Compound	Symmetry	Case	Theory	Remark	Result	measured
CdCo2O3	Cm	-	CHGNet 0.3.0 (machine-learned potential)	-	lowest optical-branch frequency at the BZ center (negative for an imaginary mode) 47.05 1/cm	-
ZnSiN2	P3m1	+1.5% biaxial strain in the (0001) plane	vdW-DF-cx	-	lowest optical-branch frequency at the BZ center (negative for an imaginary mode) 158.8 1/cm	-
TiSi	Cmmm	+2.4% biaxial strain in the (100) plane, other dimensions held	DFT (PBE)	-	lowest optical-branch frequency at the BZ center (negative for an imaginary mode) 80.61 1/cm	-
ordered Li0.5K0.5Br	P4/mmm	-	PET-OMAD-S (machine-learned potential)	-	lowest optical-branch frequency at the BZ center (negative for an imaginary mode) -167.3 1/cm	-
Au2Ag3Pd3	P4mm	-	EAM (force field)	-	lowest optical-branch frequency at the BZ center (negative for an imaginary mode) 70.10 1/cm	-
In2GaAl3P6	Cm	-	PET-MAD-S 1.6 (machine-learned potential)	-	lowest optical-branch frequency at the BZ center (negative for an imaginary mode) 60.73 1/cm	-
GaAl2N3	Immm	-	DFT-LDA	-	lowest optical-branch frequency at the BZ center (negative for an imaginary mode) 195.1 1/cm	-
Sr2HfPbO6	I4/m	-	SevenNet-l3i5 (machine-learned potential)	-	lowest optical-branch frequency at the BZ center (negative for an imaginary mode) -103.9 1/cm	-
TlBiSe2	R-3m	+2% biaxial strain in the (0001) plane, other dimensions held	DFT (PBEsol)	-	lowest optical-branch frequency at the BZ center (negative for an imaginary mode) 40.79 1/cm	-
MoTe4Br	-	ultrathin sheet, uniaxially strained in-plane by +2%, normal to a shortest lattice vector, remaining dimensions unchanged	DFT (PBEsol)	-	lowest optical-branch frequency at the BZ center (negative for an imaginary mode) 20.91 1/cm	-
hcp Ir	P63/mmc	-2% biaxial strain in the (0001) plane	MEAM (force field)	-	lowest optical-branch frequency at the BZ center (negative for an imaginary mode) 142.4 1/cm	-
ReNi2Si	Fm-3m	-	SevenNet-l3i5 (machine-learned potential)	-	lowest optical-branch frequency at the BZ center (negative for an imaginary mode) 112.0 1/cm	-
Ag2CeYSe4	C2/m	-	MACE-MPA-0 (machine-learned potential)	-	lowest optical-branch frequency at the BZ center (negative for an imaginary mode) 27.50 1/cm	-
SnGe2N4	R3m	-	PET-OMAD-S (machine-learned potential)	-	lowest optical-branch frequency at the BZ center (negative for an imaginary mode) 124.5 1/cm	-
AlPO4 (aluminum phosphate)	I-4	-	DFT (PBEsol)	-	lowest optical-branch frequency at the BZ center (negative for an imaginary mode) 112.9 1/cm; mean electronic dielectric constant ε∞ 2.153; static refractive index n(0) averaged over directions 1.467; birefringence (ne − no) 0.003	AlPO4 (P3221): electronic permittivity = 2.32 (in the basal plane, optical value quoted from Weber's handbook); AlPO4 (berlinite, hexagonal, P3121): refractive index = 1.529 (at 589 nm)
NaCl-type strontium telluride	-	ε = +2% along [111], all other strain components zero	DFT (PBE)	-	lowest optical-branch frequency at the BZ center (negative for an imaginary mode) 105.5 1/cm; mean electronic dielectric constant ε∞ 5.886; static refractive index n(0) averaged over directions 2.426; birefringence (ne − no) 0.009	unstrained SrTe (Fm-3m): refractive index = 2.408 (at 589 nm)
SnSSe	P2/m	-	PBE+D3(BJ)	doubtful: the pseudopotential, basis or grid may have caused an error	lowest optical-branch frequency at the BZ center (negative for an imaginary mode) 61.67 1/cm	-
ordered Hf0.5Zr0.5SSe	Pm	+2.4% uniaxial deformation along [010]	r²SCAN+rVV10	-	lowest optical-branch frequency at the BZ center (negative for an imaginary mode) 64.87 1/cm	-
C15 MgZn2	Fd-3m	-	revPBE	-	lowest optical-branch frequency at the BZ center (negative for an imaginary mode) 70.19 1/cm	-
PbGeO2	P4/nmm	-	DFT-LDA	-	lowest optical-branch frequency at the BZ center (negative for an imaginary mode) -66.26 1/cm	-
In3Al2NP4	R3m	-	GFN1-xTB (tight binding)	-	lowest optical-branch frequency at the BZ center (negative for an imaginary mode) 35.05 1/cm	-
nisbite (nickel diantimonide)	-	under biaxial strain of +0.8% in the (010) plane	r2SCAN meta-GGA	-	lowest optical-branch frequency at the BZ center (negative for an imaginary mode) 86.69 1/cm	-
ScYAl2O6	P-3m1	-	DFT (PBEsol)	-	lowest optical-branch frequency at the BZ center (negative for an imaginary mode) 121.0 1/cm	-
ordered Ga0.5Al0.5N	R3m	under biaxial strain of +3% in the (0001) plane	PW91	-	lowest optical-branch frequency at the BZ center (negative for an imaginary mode) 180.0 1/cm	-